First-principles data

formula  space group  system  functional  remark  result  observed
delta-Pd2Al3  P-3m1  substitutional Sn on the Pd site, 1 of 18 replaced  r2SCAN meta-GGA  -  a 4.254 Å; length of lattice vector c 5.164 Å; ⟨dNN⟩ (dopant site, 11-fold coordination) 2.845 Å; relative change in volume per atom 1.787 %  -
Ru2Ge3  P-4c2  -  r2SCAN meta-GGA  -  a 5.736 Å; length of lattice vector c 9.278 Å  a = 5.67, c = 9.184 Å (diffraction)
WZn6  Fm-3m  substitutional Ag on the Zn site, 1 of 24 replaced  r2SCAN meta-GGA  -  a 7.642 Å; ⟨dNN⟩ (dopant site, 10-fold coordination) 2.728 Å; relative change in volume per atom 1.010 %  -
Ta4CuGa  P4/mcc  substitutional Nb on the Ta site, 1 of 16 replaced  r2SCAN meta-GGA  -  a 6.261 Å; length of lattice vector c 5.010 Å; ⟨dNN⟩ (dopant site, 5-fold coordination) 2.690 Å; relative change in volume per atom 0.090 %  -
TaIr  Pmma  substitutional Cr on the Ir site (site 1 of 2), 1 of 12 replaced  r2SCAN meta-GGA  -  a 13.69 Å; unit-cell parameter b 2.903 Å; length of lattice vector c 4.786 Å; ⟨dNN⟩ (dopant site, 12-fold coordination) 2.843 Å; relative change in volume per atom -0.058 %  -
Ni3Ti-type TiPd3  -  substitutional As on the Pd site (site 2 of 2), 1 of 36 replaced  r2SCAN meta-GGA  -  a 5.507 Å; length of lattice vector c 9.036 Å; ⟨dNN⟩ (dopant site, 12-fold coordination) 2.777 Å; relative change in volume per atom 0.442 %  -
Ba2GeP2  P21/c  -  r2SCAN meta-GGA  -  a 8.613 Å; unit-cell parameter b 9.592 Å; length of lattice vector c 7.536 Å; mass per unit volume 4.544 g/cm3; mean nearest-neighbour (NN) spacing 2.663 Å; conventional-cell β 106.1 deg  a = 8.553, b = 9.515, c = 7.481 Å (on the paper's own axes)
CsLiGeF6  C2  -  r2SCAN meta-GGA  -  a 5.136 Å; unit-cell parameter b 8.910 Å; length of lattice vector c 6.518 Å; mass per unit volume 3.635 g/cm3; mean nearest-neighbour (NN) spacing 1.963 Å; mean Li–neighbor distance (6 nearest neighbors) 2.026 Å  -
Hg4Zn3Te7  Cm  -  r2SCAN meta-GGA  -  a 7.797 Å; unit-cell parameter b 4.501 Å; length of lattice vector c 26.00 Å  -
MgCu2GeSe4  I-42m  -  r2SCAN meta-GGA  -  a 5.720 Å; length of lattice vector c 11.06 Å  -
Rh6Sn6SbS5  P1  two dopants in close proximity  r2SCAN meta-GGA  -  a 8.909 Å; unit-cell parameter b 8.904 Å; length of lattice vector c 9.460 Å; closest separation of the Sb atom pair 3.478 Å  -
In3Al4As4Sb3  Cm  substitutional Ge on the Al site (site 4 of 4), 1 of 12 replaced  r2SCAN meta-GGA  -  a 7.451 Å; unit-cell parameter b 4.302 Å; length of lattice vector c 24.69 Å; ⟨dNN⟩ (dopant site, 4-fold coordination) 2.685 Å; relative change in volume per atom 0.631 %  -
Y3Ir2AgIn3  P31m  Pd substituting for Ir, 1 in 6  r2SCAN meta-GGA  -  a 7.715 Å; length of lattice vector c 3.813 Å; ⟨dNN⟩ (dopant site, 9-fold coordination) 2.997 Å; relative change in volume per atom 0.395 %  -
RbEuAsS3  P21/c  -  GGA-PBEsol  -  a 9.045 Å; unit-cell parameter b 8.108 Å; length of lattice vector c 8.622 Å; conventional-cell β 104.0 deg  a = 9.079, b = 8.367, c = 8.675 Å (single crystal, 100 K, single-crystal X-ray diffraction, on the paper's own axes)
VMn2Ga  Fm-3m  -  r2SCAN meta-GGA  doubtful  a 6.051 Å; mass per unit volume 6.910 g/cm3; mean nearest-neighbour (NN) spacing 2.620 Å; mean Mn–neighbor distance (8 nearest neighbors) 2.620 Å  a = 5.895 Å (polycrystal, 295 K, neutron diffraction)
RuPt4Pd3  I4/mmm  -  r2SCAN meta-GGA  -  a 3.885 Å; length of lattice vector c 15.77 Å; mass per unit volume 16.74 g/cm3; mean nearest-neighbour (NN) spacing 2.737 Å; closest atom–atom distance 2.733 Å  -